First-principles data

r²SCAN predicts that BaMn₂Sb₂ (I4/mmm, No. 139) has a crystal density of 5.79 g/cm3, a signed distance to the hull of all other phases (positive above) of -98 meV/atom and an E_coh of 3.47 eV atom⁻¹. HSE gives CsLaS₂ (P6₃/mmc, No. 194) a calculated minimum direct band gap of 3.73 eV. r2SCAN+rVV10 gives cubic BaFeO3 (Pm-3m) a maximum atomic magnetic moment μ_max of 3.28 μB, a magnetisation μ0M of 0.77 T, an absolute spin polarisation at the Fermi level of 94 % and a lowest energy among non-FM spin configurations, referenced to FM of 13 meV per magnetic atom. In the lab, it shows a saturation moment per atom of 0.7 μB (cubic perovskite, powder, in a saturating field, magnetisation). r²SCAN predicts that MnV2S4 (C2/m) (remark: the magnetic order is undecided) has a maximum atomic magnetic moment μ_max of 4.19 μB, a magnetisation μ0M of 0.00 T and a lowest energy among non-FM spin configurations, referenced to FM of -55 meV per magnetic atom. r²SCAN gives EuSb₂TeO₈ (C2, No. 5) a net magnetic moment μ of 0.00 Bohr magnetons per atom. r2SCAN+U predicts that CdCl2-type MnCl₂ has a crystal density of 2.88 g/cm3 and a signed distance to the hull of all other phases (positive above) of -528 meV/atom. In experiments on it, the density is 2.977 g/cm³ (scacchite, given as specific gravity). r²SCAN gives CaSb₂ (P4/nmm, No. 129) a ΔHf of -0.62 eV atom⁻¹. r²SCAN gives TiMnSb₄ (I422, No. 97) a crystal density of 7.49 g/cm3, a signed distance to the hull of all other phases (positive above) of 77 meV/atom, an E_coh of 3.23 eV atom⁻¹ and a DOS at EF of 0.30 per eV per atom. r2SCAN+U predicts that Sr₂MnOF₅ (C2/m, No. 12) has a calculated energy band gap of 2.61 eV. r²SCAN gives MnFe₂Al₅ (I4/mmm, No. 139) a crystal density of 4.65 g/cm3, a signed distance to the hull of all other phases (positive above) of 60 meV/atom, an E_coh of 4.03 eV atom⁻¹ and a DOS at EF of 0.49 per eV per atom. GGA-PBE gives YAu₂ (P6/mmm, No. 191) a net magnetic moment μ of 0.00 Bohr magnetons per atom. HSE predicts that BaTiS3 (C2221) has a ΔHf of -1.86 eV atom⁻¹.